Simulation summary

As measured, unstrained FeCo (Pm-3m) has a volume of 11.66 Å³/atom (diffraction). According to EAM (force field), FeCo in #38 (-1% uniaxial strain along [001]) has a volume per atom of 11.3 Å³/atom.
At the PBE+D4 level, In2CO in #123 (remark: doubtful: it includes the strain energy of another functional's geometry) shows an E_form of -0.05 eV per atom.
According to SevenNet-0 (machine-learned potential), ZnHgS2 in P-4m2 (-0.75% uniaxial strain along [100]) (remark: without LO-TO splitting) has a top zone-centre optical mode of 277 cm^-1.
According to r2SCAN, VNbTaN3 in #6 (+1.2% biaxial strain in the (100) plane) has an average DOS within approximately ±0.4 eV of the Fermi level of 0.108 states/eV per atom, a total energy per atom referenced to zero strain of 6.678 meV/atom and a mean biaxial stress (tension positive) of 8.997 GPa.
At the HSE06@PBE level, Ga3PAsSb in Imm2 (+1% biaxial strain in the (001) plane, other dimensions held) shows a calculated direct band gap of 0.899 eV.
In experiments on unstrained Ge2N2O (Cmc21), the volume is 13.68 Å³/atom (diffraction). At the WC level, Ge2N2O in #9 (-0.5% uniaxial strain along [010]) shows a volume per atom of 13.3 Å³/atom.
According to PBEsol, NiCu in Pmmn (-0.75% biaxial strain in the (001) plane) has a unit-cell parameter a of 2.462 Å, a b of 4.047 Å, a c lattice constant of 4.335 Å, a density ρ of 9.400 g/cc, an average nearest-neighbor distance of 2.460 Å and a smallest first-neighbour distance of nickel of 2.458 Å.
At the PBEsol level, YAlO3 (yttrium orthoaluminate) in #167 shows an electron band mass of 1.06 m_e.